Calculated properties

When rhombohedral H6 Ir1 La1 in R-3m, No. 166 (-2.4% biaxial strain in the (11-20) plane) is calculated with r2SCAN, the atomic volume is 9.1 Å³ per atom.
We ran SevenNet-0 (machine-learned potential) on trigonal As1 Au1 La1 in P3m1, No. 156 (remark: doubtful) and found that its atomic volume is 24.2 Å³ per atom.
As measured, Cu3 Sb1 Se4 (I-42m) has a volume of 22.59 Å³/atom (diffraction). We ran vdW-DF2 on tetragonal Cu3 Sb1 Se4 in I-42m, No. 121 and found that its atomic volume is 25.9 Å³ per atom.
When CaNi3ZnAl in P2/m (-0.5% uniaxial strain along [100]) is calculated with r2SCAN+rVV10, the atomic volume is 14.6 Å³ per atom.
We ran MACE-MPA-0 (machine-learned potential) on cubic Cu1 Li3 in Fm-3m, No. 225 and found that its atomic volume is 15.4 Å³ per atom.
When hexagonal Al1 La1 Sn1 in P-6m2, No. 187 is calculated with PBEsol, the atomic volume is 25.7 Å³ per atom.
Experiment gives Al1 La1 Si2 (P-3m1) a volume of 21.80 Å³/atom (diffraction). We ran PBEsol on trigonal Al1 La1 Si2 in P-3m1, No. 164 and found that its atomic volume is 21.1 Å³ per atom.
We ran HSE06 on tetragonal Cu2 Fe1 In1 Se4 in I-42m, No. 121 and found that its atomic volume is 23.4 Å³ per atom.
When rhombohedral Bi1 Lu1 O3 in R-3, No. 148 (at 4 GPa) is calculated with PBEsol, the atomic volume is 14.1 Å³ per atom.
We ran vdW-DF-cx on PtCoO2 in R-3m (+2.4% biaxial strain in the (0001) plane) and found that its atomic volume is 10.6 Å³ per atom.
We ran HSE06 on monoclinic Au1 Ta5 in P2/m, No. 10 and found that its atomic volume is 17.8 Å³ per atom.
We ran PET-OMat-S (machine-learned potential) on trigonal As5 Ga5 In1 Sb1 in P3m1, No. 156 and found that its atomic volume is 25.8 Å³ per atom.
We ran r2SCAN on Hg4Se3Te in P3m1 and found that its atomic volume is 31.0 Å³ per atom.
When rhombohedral K2 Li1 P1 in R3m, No. 160 is calculated with PET-OMat-S (machine-learned potential) (remark: doubtful: it relaxed to a cell whose proportions differ from the given one's by over 8%), the atomic volume is 31.1 Å³ per atom.
We ran r2SCAN on tetragonal ordered TaCuSiAs0.5P0.5 in P4mm, No. 99 and found that its atomic volume is 14.5 Å³ per atom.
When monoclinic C3 Si3 Sn2 in Pm, No. 6 is calculated with r2SCAN, the atomic volume is 15.2 Å³ per atom.
We ran PBEsol on cubic Al1 Ge3 Ru4 in Im-3m, No. 229 and found that its atomic volume is 13.3 Å³ per atom.
We ran PBEsol on monoclinic O2 S3 Sb2 Sr2 in C2/m, No. 12 and found that its atomic volume is 21.3 Å³ per atom.
We ran PET-OMat-S (machine-learned potential) on hexagonal Mo1 Ni5 in P-62m, No. 189 and found that its atomic volume is 11.5 Å³ per atom.
When tetragonal Ag2 Ga2 La1 in I4/mmm, No. 139 is calculated with PET-MAD-S 1.6 (machine-learned potential), the atomic volume is 20.7 Å³ per atom.
When orthorhombic B2 La1 Ni1 in Amm2, No. 38 is calculated with r2SCAN, the atomic volume is 15.5 Å³ per atom.
When trigonal Al1 Co2 Ge2 in P-3m1, No. 164 is calculated with PBEsol, the atomic volume is 13.2 Å³ per atom.
We ran r2SCAN on Mg2Cd2Zn2Se5S in C2 and found that its atomic volume is 25.2 Å³ per atom.
When monoclinic Pb2 S3 in C2/m, No. 12 is calculated with LDA, the atomic volume is 24.9 Å³ per atom.
We ran PET-MAD-S 1.6 (machine-learned potential) on orthorhombic B4 Ta1 Zr1 in Immm, No. 71 and found that its atomic volume is 9.6 Å³ per atom.
We ran r2SCAN on tetragonal ordered RbCaAs0.5Sb0.5 in P4mm, No. 99 and found that its atomic volume is 38.2 Å³ per atom.
When tetragonal Hf1 N2 O1 Zr1 in I4mm, No. 107 is calculated with LDA, the atomic volume is 17.0 Å³ per atom.
We ran PBEsol on hexagonal Bi1 Sb1 Sc2 in P63/mmc, No. 194 (+1.5% biaxial strain in the (0001) plane) and found that its atomic volume is 25.9 Å³ per atom.
We ran HSE06 on monoclinic ordered Sr2Cd0.5Hg0.5PAs in Pm, No. 6 and found that its atomic volume is 30.0 Å³ per atom.
We ran PBEsol on tetragonal Ca1 Cd2 Mg2 in I4/mmm, No. 139 and found that its atomic volume is 25.0 Å³ per atom.
When hexagonal Ni6 Si4 Zr1 in P-6m2, No. 187 is calculated with r2SCAN+rVV10, the atomic volume is 11.9 Å³ per atom.
Experimentally, HgSe (F-43m) has a volume of 28.15 Å³/atom (diffraction). When zinc blende HgSe is calculated with r2SCAN, the atomic volume is 29.7 Å³ per atom.